Computed values

SevenNet-l3i5+D3(BJ) (machine-learned potential) predicts that MgSc2PbO6 (space group Imm2) (remark: without LO-TO splitting) has a top zone-centre optical mode of 659 cm⁻¹.

GGA-PBE predicts that LuGa3O6 (space group R3) (remark: without LO-TO splitting) has a top zone-centre optical mode of 626 cm⁻¹.

MACE-MPA-0 (machine-learned potential) predicts that PtCuGa (space group F-43m) (on the lattice of PtCuNi) (remark: without LO-TO splitting) has a top zone-centre optical mode of 245 cm⁻¹.

PBE+D3(BJ) predicts that NbSeTe (space group P-3m1) (remark: without LO-TO splitting) has a top zone-centre optical mode of 266 cm⁻¹.

GGA-PBEsol gives monoclinic Cu₃PS₂Se₂ (space group No. 5) (shear strain of +4.5% between the [100] and [010] directions) (remark: without LO-TO splitting) a top zone-centre optical mode of 435 cm⁻¹.

LDA gives orthorhombic RbO (space group No. 71) (remark: without LO-TO splitting) a top zone-centre optical mode of 857 cm⁻¹. As measured, RbO (Immm) has a highest zone-centre phonon of 782 cm⁻¹ (powder, Raman).

GGA-PBE gives half-Heusler ScPdSb (biaxially strained by +1.5% in the (110) plane) (remark: without LO-TO splitting) a top zone-centre optical mode of 200 cm⁻¹.

EAM (force field) gives tetragonal Ta₃Mo (space group No. 123) (remark: without LO-TO splitting) a top zone-centre optical mode of 200 cm⁻¹.

PBE+D3(BJ) predicts that tetragonal SnZnO₂ (space group No. 99) (remark: without LO-TO splitting) has a top zone-centre optical mode of 518 cm⁻¹.

MACE-MPA-0 (machine-learned potential) predicts that tetragonal NaBiRu₂O₆ (space group No. 99) (remark: without LO-TO splitting) has a top zone-centre optical mode of 692 cm⁻¹.

SevenNet-0 (machine-learned potential) gives rhombohedral Rb₂ZnSeSO₆ (space group No. 166) (remark: without LO-TO splitting) a top zone-centre optical mode of 906 cm⁻¹.

GFN1-xTB (tight binding) gives 4H-Ge (biaxially strained by -1.2% in the (0001) plane) (remark: without LO-TO splitting) a top zone-centre optical mode of 239 cm⁻¹. When unstrained Ge (diamond, Fd-3m) is measured, the highest zone-centre phonon is 300.6 cm⁻¹ (Raman).

PET-OMat-S (machine-learned potential) gives ε-FeSi (space group No. 198) (remark: without LO-TO splitting) a top zone-centre optical mode of 467 cm⁻¹. Measurements on FeSi (P213) find a highest zone-centre phonon of 466 cm⁻¹ (cubic, single crystal, 20 K, infrared reflectivity with Kramers-Kronig analysis).

PET-OMat-S (machine-learned potential) predicts that Mg7PbSe6Te2 (space group Amm2) (remark: without LO-TO splitting) has a top zone-centre optical mode of 294 cm⁻¹.

MACE-MPA-0 (machine-learned potential) predicts that hexagonal AlC (space group No. 194) (remark: without LO-TO splitting) has a top zone-centre optical mode of 530 cm⁻¹.

GGA-PBEsol predicts that α-Zr (space group P63/mmc) (remark: without LO-TO splitting) has a top zone-centre optical mode of 157 cm⁻¹.

LDA predicts that CdVO3 (space group Cmmm) (remark: without LO-TO splitting) has a top zone-centre optical mode of 876 cm⁻¹.

GGA-PBEsol predicts that AgAlO2 (space group R-3m) (remark: without LO-TO splitting) has a top zone-centre optical mode of 603 cm⁻¹. As measured, it has a highest zone-centre phonon of 711 cm⁻¹ (3-layer polytype, powder, Raman).

GGA-PBEsol gives Nb₂CSb MAX phase (remark: without LO-TO splitting) a top zone-centre optical mode of 617 cm⁻¹.

SevenNet-l3i5 (machine-learned potential) predicts that trigonal Pb₃SnNb₂O₉ (space group No. 164) (remark: without LO-TO splitting) has a top zone-centre optical mode of 745 cm⁻¹.

GGA-PBEsol predicts that tetragonal ZrTiCo₂Sb₂ (space group No. 115) (remark: without LO-TO splitting) has a top zone-centre optical mode of 267 cm⁻¹.

GGA-PBE predicts that 2D layered Cs₃Sb₂I₉ (biaxially strained by +1.6% in the (0001) plane) (remark: without LO-TO splitting) has a top zone-centre optical mode of 156 cm⁻¹. As measured, unstrained Cs3Sb2I9 (layered polymorph, P-3m1) has a highest zone-centre phonon of 166.3 cm⁻¹ (powder, 300 K, Raman spectroscopy).

GGA-PBE gives tetragonal InBAs₂ (space group No. 115) (biaxially strained by +4.5% in the (001) plane) (remark: without LO-TO splitting) a top zone-centre optical mode of 530 cm⁻¹.

GGA-PBE gives orthorhombic ZnCu (space group No. 51) (remark: without LO-TO splitting) a top zone-centre optical mode of 221 cm⁻¹.

SevenNet-0 (machine-learned potential) predicts that orthorhombic Ga (space group No. 64) (biaxially strained by -1% in the (100) plane) (remark: doubtful: it relaxed to a cell whose proportions differ from the given one's by over 8%; without LO-TO splitting) has a top zone-centre optical mode of 186 cm⁻¹. Measurements on unstrained Ga (Cmce) find a highest zone-centre phonon of 246 cm⁻¹ (Raman scattering).

GGA-PBEsol gives Al6P2AsSb3 (space group Pmm2) (remark: without LO-TO splitting) a top zone-centre optical mode of 404 cm⁻¹.

SevenNet-0 (machine-learned potential) gives rhombohedral Ag₂Li₂Ta₃NbO₁₂ (space group No. 146) (remark: without LO-TO splitting) a top zone-centre optical mode of 890 cm⁻¹.

r²SCAN predicts that 3C-GeC (+3.6% strain applied along the [111] axis) (remark: without LO-TO splitting) has a top zone-centre optical mode of 666 cm⁻¹.

GGA-PBEsol predicts that cubic CaB₆ (space group No. 221) (same cell size and shape as BaB₆) (remark: without LO-TO splitting) has a top zone-centre optical mode of 1133 cm⁻¹. Measurements on CaB6 (Pm-3m) find a highest zone-centre phonon of 1279 cm⁻¹ (powder, Raman at ambient pressure).

CHGNet 0.3.0 (machine-learned potential) predicts that orthorhombic TiWO₅ (space group No. 38) (remark: without LO-TO splitting) has a top zone-centre optical mode of 778 cm⁻¹.

PET-OMat-S (machine-learned potential) gives orthorhombic Co₂PdNi (space group No. 47) (remark: without LO-TO splitting) a top zone-centre optical mode of 243 cm⁻¹.

GGA-PBE predicts that SnSi2Ge3 (space group I-4m2) (+2% biaxial strain in the (001) plane) (remark: without LO-TO splitting) has a top zone-centre optical mode of 355 cm⁻¹.